Calculated properties

PBEsol gives cubic ordered LiCd<sub>0.5</sub>Mg<sub>0.5</sub> in F-43m, No. 216 a lowest zone-centre optic mode frequency (negative when imaginary) of 161.1 cm-1.
EAM (force field) gives orthorhombic Co<sub>3</sub>Fe in Pmmn, No. 59 a lowest zone-centre optic mode frequency (negative when imaginary) of 117.0 cm-1.
PBEsol gives Fe3CoNi8 in C2/m a lattice parameter a of 8.578 Å, a cell length b of 4.911 Å, a cell parameter along the c axis of 6.036 Å, a ρ of 9.092 g/cm^3, an average distance from each atom to its closest neighbor of 2.450 Å and a conventional unit cell angle β of 90.66 deg.
EV93 predicts that tetragonal Mg<sub>3</sub>Lu<sub>4</sub>Al in P4/mmm, No. 123 (-1.2% isotropic strain within the (001) plane) has an average DOS within approximately ±0.2 eV of the Fermi level of 0.761 states/eV per atom.
PET-OMat-S (machine-learned potential) gives cubic Rh<sub>7</sub>Tl in Fm-3m, No. 225 a volume of 15.0 Å3/atom.
PBEsol gives rhombohedral In<sub>6</sub>BSb<sub>7</sub> in R3, No. 146 a volume of 31.5 Å3/atom.
r2SCAN predicts that orthorhombic PdAgCuS<sub>4</sub> in Imma, No. 74 (1.5 GPa) has a computed energy gap of 0.00 eV.
In experiments on CsNpCuS3 (Cmcm), a = 3.964, b = 15.162, c = 10.203 Å (100 K, diffraction, on the paper's own axes). PBEsol predicts that orthorhombic CsNpCuS<sub>3</sub> in Cmcm, No. 63 ([010] axis strained uniaxially by +3%) has a lattice parameter a of 3.903 Å, a cell length b of 15.56 Å, a cell parameter along the c axis of 10.04 Å, a ρ of 5.770 g/cm^3, an average distance from each atom to its closest neighbor of 2.555 Å and a min. S–1NN distance of 2.274 Å.
PET-OMat-S (machine-learned potential) predicts that tetragonal Hf<sub>2</sub>MnRh in P4/mmm, No. 123 has an elastic stiffness constant C<sub>44</sub> of 63.99 GPa, a ν<sub>VRH</sub> of 0.310, an aggregate compressional wave velocity V<sub>P</sub> of 4.582 km s⁻¹, a transverse wave speed c<sub>T</sub> in a polycrystalline solid of 2.406 km s⁻¹ and a Debye temperature from elastic constants of 314.9 K.
r2SCAN gives cubic YPtSn in F-43m, No. 216 an elastic stiffness constant C<sub>44</sub> of 29.26 GPa, a ν<sub>VRH</sub> of 0.343, an aggregate compressional wave velocity V<sub>P</sub> of 4.030 km s⁻¹, a transverse wave speed c<sub>T</sub> in a polycrystalline solid of 1.969 km s⁻¹ and a Debye temperature from elastic constants of 227.8 K.
TASK gives trigonal RbInBiH in P3m1, No. 156 a CBM effective mass of 0.06 m0.
rev-vdW-DF2 predicts that SnCl3Br in Pmn21 (at 1 GPa) has a volume of 29.7 Å3/atom.